{"compound": "orthorhombic Cd₂SeTe(100) surface", "space_group": "Pmn2₁", "system": "slab thickness = 4.4 Å", "method": "PBE0@PBE", "ionization potential [eV]": 6.6}
{"compound": "rhombohedral CuGaSTe", "space_group": "R3m", "method": "PBEsol", "formation energy [eV/atom]": -0.3}
{"compound": "Nb2CN", "space_group": "Imm2", "system": "(100) surface, 7.5 Å film", "method": "PBE", "surface energy [J/m2]": 2.7}
{"compound": "wolframite-type ScTaO₄", "space_group": "P2/c", "system": "neutral Ta on the Sc site (Ta_Sc), 24-site supercell", "method": "PBEsol", "net spin moment of the cell [μB]": 1.949, "largest spin moment on one atom [μB]": 0.379}
{"compound": "cubic MgLiBi", "space_group": "F4̄3m", "method": "PBEsol", "lattice constant a [Å]": 6.480, "density [g/cm³]": 5.863, "mean distance to the nearest neighbour [Å]": 2.806, "shortest distance between two atoms [Å]": 2.806, "lab value": "a = 6.74 Å (experimental value quoted from Pearson's Handbook)"}
{"compound": "monoclinic TiGe₂O₆(001) surface", "space_group": "C2", "system": "slab thickness = 17.3 Å", "method": "PBEsol", "mean distance to the nearest neighbour [Å]": 1.763, "distance between the film's outermost nuclei [Å]": 15.03, "shortest distance between two atoms [Å]": 1.740}
{"compound": "tetragonal TaNbAl₆", "space_group": "P4/mmm", "system": "neutral Al vacancy (V_Al) (next to 8 Al, 2 Nb and 2 Ta), 32-atom cell, chemical potentials of the pure elements", "method": "MACE-MPA-0 (machine-learned potential)", "formation energy [eV]": 2.2}
{"compound": "ferroelectric NaNO₂(010) surface", "system": "slab thickness = 13.5 Å", "method": "BLYP", "electron affinity [eV]": 4.0}